rhombohedral MgZr(BO3)2 [R-3, #148]
functional: r2SCAN
Raman scattering efficiency of the strongest peak above 50 cm⁻¹: 66.5 10⁻⁹ per cm and steradian
total Raman scattering efficiency above 50 cm⁻¹ (excluding LO modes): 209.6 10⁻⁹ per cm and steradian
area of the most intense Raman band as a percentage of the total spectral area: 32 %
ω_max(Γ) without LO-TO splitting: 1240 cm^-1

hexagonal zinc selenide [P6222, #180]
functional: r2SCAN+D3
Raman scattering efficiency of the strongest peak above 50 cm⁻¹: 498.8 10⁻⁹ per cm and steradian
total Raman scattering efficiency above 50 cm⁻¹ (excluding LO modes): 1186.6 10⁻⁹ per cm and steradian
area of the most intense Raman band as a percentage of the total spectral area: 42 %
ω_max(Γ) without LO-TO splitting: 237 cm^-1
lab value: ZnSe (zinc blende, F-43m): highest zone-centre phonon = 205 cm⁻¹ (powder, 300 K, Raman scattering)